Computed values

crystal & symmetry & system & method & remark & result & experiment \\
\hline
ordered Si₀.₅Ge₀.₂₅Sn₀.₂₅ & P3m1, #156 & point defect Mg_{Sn}, x_Mg = 25% & TPSS & - & density of states within about 0.4 eV of the Fermi level 0.173 states/eV per atom & - \\
ordered NiGe₀.₅Si₀.₅ & P2₁/m, #11 & - & r²SCAN & - & density of states within about 0.4 eV of the Fermi level 0.291 states/eV per atom & - \\
ordered Hf₀.₅Zr₀.₅ & P-6m2, #187 & - & PBEsol & - & density of states within about 0.4 eV of the Fermi level 0.981 states/eV per atom & - \\
Cu3Au-type NiPt₃ (111) surface & - & film thickness 9.0 Å & LDA & not the ground state & work function 5.8 eV & - \\
NbZrCN (11-20) surface & P3m1, #156 & film thickness 6.2 Å & PET-OMAD-S (machine-learned potential) & - & surface energy 3.0 J/m² & - \\
BiSbSe₃ & R3m, #160 & - & LDA & doubtful: it includes the strain energy of another functional's geometry & energy of formation -0.3 eV per atom & - \\
LiH & Fm-3m & (110) surface, 9.8 Å film & MACE-MPA-0 (machine-learned potential) & - & surface energy 0.9 J/m² & - \\
ZrO2 & P42/nmc & (100) surface, 7.2 Å film & PBEsol & doubtful: it includes the strain energy of another functional's geometry & surface energy 1.1 J/m² & ZrO2 (tetragonal, P42/nmc): mean surface energy = 0.9 J/m² (nanostructure, surface enthalpy, nanocrystalline samples, area from XRD crystallite size, oxide melt solution calorimetry) \\
NiCoSi₂ (110) surface & Pmm2, #25 & film thickness 6.5 Å & LDA & doubtful: it includes the strain energy of another functional's geometry & surface energy 1.7 J/m² & - \\
magnesium telluride & Fm-3m, #225 & - & r²SCAN & - & volume 26 Å³ per atom & MgTe (P63mc): volume = 33.00 Å³/atom (diffraction) \\
alpha-sodium aluminum dioxide (11-20) surface & R-3m, #166 & film thickness 4.3 Å & PBEsol+D3(BJ) & doubtful: it includes the strain energy of another functional's geometry & surface energy 2.4 J/m² & - \\
tellurite (tellurium(IV) oxide) & - & atomically thin sheet, 1 ML & revPBE+D3(BJ) & - & ionization potential 5.9 eV & - \\
Al₅Ag₂Co & P-3m1, #164 & point defect Ge_{Al} (next to 3 Ag and 9 Al), sublattice concentration 1/20 & PBE & - & substitution energy 0.4 eV & - \\
zinc-blende cadmium monosulfide (110) surface & - & film thickness 12.4 Å & PW91 & doubtful: it includes the strain energy of another functional's geometry & surface energy 0.4 J/m² & - \\
ZnCd₂S₂Se (11-20) surface & P3m1, #156 & film thickness 8.3 Å & PBE & - & ionization potential 5.9 eV & - \\
MgZnAl4O8 & F-43m & - & MACE-MPA-0 (machine-learned potential) & - & bulk modulus 192 GPa & - \\
ordered Ti₀.₅Hf₀.₅Se₂ & P-3m1, #164 & - & r2SCAN+rVV10 & - & density of states within about 0.4 eV of the Fermi level 0.169 states/eV per atom & - \\
cubic Laves phase Pd₂Sr & - & neutral point defect V_{Pd}, 24-atom supercell, Pd-rich conditions & LDA & doubtful: it includes the strain energy of another functional's geometry & defect formation energy 2.0 eV & - \\
SnTi₃Na₈O₁₂ & C2, #5 & - & PW91 & doubtful: it includes the strain energy of another functional's geometry & energy of mixing from Na2TiO3 and Na2SnO3 in the C2/c structure 14.29 meV/atom & - \\
RuCuAl2 & P4/mmm & (110) surface, 6.4 Å film & PBEsol & - & surface energy 1.8 J/m² & - \\
Ti3Al8 & C2/m & - & LDA & doubtful: it includes the strain energy of another functional's geometry & energy of formation -0.4 eV per atom & - \\
orthorhombic dicalcium germanide & - & - & PBEsol & - & calculated band gap 0.2 eV & - \\
WMo3S8 & Pmm2 & Sc substituting for Mo (site 2 of 3), 1 in 6 & optB88-vdW & - & largest spin moment on one atom 0.196 μB & - \\
TaMoN2 & P-3m1 & neutral Ta-on-Mo antisite, 36-atom cell, from the pure elements & PBE & - & defect formation energy -1.2 eV & - \\